Calculated properties

compound	symmetry	case	functional	remark	result	measured
RbTi2O4	P-1, No. 2	-	DFT-r2SCAN	-	shear modulus 35 GPa; Young's modulus 93 GPa	-
Cs2CuVTe4	Fddd	(001) surface	r2SCAN+rVV10	-	ionization potential 4.0 eV	-
K2Hg	P63/mmc, No. 194	(21-30)-oriented surface	r2SCAN+rVV10	-	work function 2.2 eV	-
Sc5Ir4Si10	P4/mbm	(110) surface	DFT-r2SCAN	on (110), with the saddle 0.08 eV below the gas	barrier to splitting gaseous H2 in r2SCAN 0 eV	-
NbVO5	Pnma	-	r2SCAN+rVV10	-	density 3.82 g/cm³; energy above competing phases 28 meV/atom; cohesive energy 6.42 eV/atom	-
KCu3Zr2O6	C2/m, No. 12	-	DFT-r2SCAN	-	magnetic moment 0.0 μB/atom	-
Cu29O16	R-3m, No. 166	(01-12)-oriented surface, slab: large	DFT-r2SCAN	-	adsorption energy of H2O by r2SCAN -1.03 eV; adsorption energy of NH3 by r2SCAN -1.47 eV; adsorption energy of H2O less that of NH3 by r2SCAN 0.44 eV	-
MgZnGeSeBrCl3	Pm	-	DFT-r2SCAN	-	magnetic moment 0.0 μB/atom	-
tetragonal zirconium oxysulfide	-	(001)-oriented surface	r2SCAN+rVV10	-	ionization potential 7.0 eV	-
KTaSi2O7	P4/mbm, No. 127	-	DFT-r2SCAN	-	volume 14 Å³/atom	-
molybdenum tetraboride (MoB4)	R-3m, No. 166	(10-14)-oriented surface	r2SCAN+rVV10	-	surface energy 3.2 J/m2	-
cesium strontium bromide (CsSrBr3)	Pnma, No. 62	-	r2SCAN+U, at the ground state's structure	-	estimated depth of Ce³⁺'s 5d level below the conduction band 1.89 eV	-
SrIn14TcO24	P-1, No. 2	-	DFT-HSE06	-	theoretical least direct gap 2.18 eV	-
rock-salt CaO	Fm-3m	-	HSEsol	-	volume 13 Å³/atom	volume = 13.91 Å³/atom (diffraction)
Na2BaO2	P-3m1, No. 164	-	DFT-HSE06	-	theoretical band gap 4.3 eV	-
Zn26PdO27	I4/mmm, No. 139	(001)-oriented surface	DFT-r2SCAN	-	surface energy 0.7 J/m2	-
Pb2SF2	I4/mmm, No. 139	(001)-oriented surface	r2SCAN+rVV10	-	ionization potential 5.1 eV	-
YCo3	R-3m, No. 166	-	DFT-r2SCAN	-	theoretical band gap 0.0 eV	-
TaAg55Al8	P4/mmm, No. 123	-	DFT-r2SCAN	-	formation energy 0.0 eV/atom	-
strontium lanthanum gallate (SrLaGaO4)	Cmcm, No. 63	-	HSEsol	-	theoretical least direct gap 4.79 eV; theoretical band gap with spin-orbit coupling 4.74 eV; density 6.62 g/cm³; energy above competing phases 8 meV/atom	SrLaGaO4 (K2NiF4 type, I4/mmm): density = 6.388 g/cm³
CsK6Lu7Hf5O24	C2/m, No. 12	-	DFT-r2SCAN	-	magnetic moment 0.0 μB/atom	-
La2ZnO2Te2	P42/nmc	-	DFT-HSE06	-	theoretical band gap 2.5 eV	-
Sr2IrVO6	I4/m	(110) surface	r2SCAN+U	-	surface energy 1.3 J/m2	-
CaSiTeO6	P-6c2, No. 188	-	DFT-r2SCAN	-	density 4.52 g/cm³; energy above competing phases 18 meV/atom; cohesive energy 5.19 eV/atom	-